Simulation summary

Compound & Symmetry & System & lab value & Method & Remark & Result \\
\hline
ScAu4In & Cmmm & - & - & r²SCAN+SOC & - & heat of formation -0.55 eV/atom \\
Ti$_2$HfCN$_2$ & I4/mmm & - & - & SCAN & - & electronic DOS in a window of about ±0.2 eV centered on the Fermi energy 0.358 states/eV per atom \\
YScO$_4$ & Cm & -1% (010) biaxial strain & - & PBEsol & - & static relative permittivity 13.2 \\
HfZrN$_2$O & I4mm & uniaxially strained by +1.5% along [110], zero transverse strain & - & BEEF-vdW & - & calculated smallest direct gap 2.053 eV \\
orthorhombic SiS2 & Ibam & - & volume = 24.96 Å³/atom (diffraction) & PET-OMat-S+D3(BJ) (machine-learned potential) & - & mean atomic volume 23.8 Å3/atom \\
In$_2$AlN$_3$ & P3m1 & -2% (0001) biaxial strain & - & PBEsol & - & lowest ω$_{opt}$(Γ) (< 0 if imaginary) 66.05 cm-1; isotropic average of the lattice thermal conductivity tensor at room temperature 63.96 W/m-K; phonon thermal conductivity perpendicular to the c-axis at room temperature 73.60 W/m-K; κ$_L$ along the c axis at room temperature 44.70 W/m-K; mean phonon thermal conductivity κ$_{ph}$ at room temperature, excluding phonon-isotope scattering 64.41 W/m-K \\
Heusler ScCu$_2$In & Fm$\bar{3}$m & -1% (001) biaxial strain & - & CHGNet 0.3.0 (machine-learned potential) & - & lowest ω$_{opt}$(Γ) (< 0 if imaginary) 39.60 cm-1 \\
B2 PdLi & - & - & - & r²SCAN+rVV10 & - & electronic DOS in a window of about ±0.2 eV centered on the Fermi energy 0.309 states/eV per atom; mean Fermi speed 8.139 10⁵ m/s; direction-averaged Drude plasma frequency 7.246 eV; ρ$_{0λ}$ averaged over transport directions 9.995 10⁻¹⁶ Ω m² \\
Ti$_3$Ir$_2$NiGa$_3$ & P$\bar{6}$2m & - & - & r2SCAN & - & mean atomic volume 14.5 Å3/atom \\
HfGaAs & P4/nmm & - & - & PET-OMat-S (machine-learned potential) & without LO-TO splitting & ω$_{max}$(Γ) 204 cm-1 \\
TaReS$_3$Te & P3m1 & - & - & SCAN+rVV10 & - & mean atomic volume 19.5 Å3/atom \\
Sc$_3$CoPd$_2$ & P4/mmm & - & - & BLYP & - & electronic DOS in a window of about ±0.2 eV centered on the Fermi energy 0.596 states/eV per atom; spin polarization P close to the Fermi level 7.37 %; largest local magnetic moment (spin contribution) 0.776 μ_B \\
ScB$_3$N$_4$ & P$\bar{4}$m2 & - & - & r2SCAN & - & lowest ω$_{opt}$(Γ) (< 0 if imaginary) 45.43 cm-1 \\
SrLaIr & Cmcm & - & - & MACE-MPA-0 (machine-learned potential) & - & lowest ω$_{opt}$(Γ) (< 0 if imaginary) 24.64 cm-1 \\
W$_6$MoSn & Pm$\bar{3}$ & - & - & HSE06 & - & heat of formation 0.31 eV/atom \\
WIr$_5$Al$_4$ & P4/mmm & - & - & BEEF-vdW & - & calculated E$_g$ 0.00 eV \\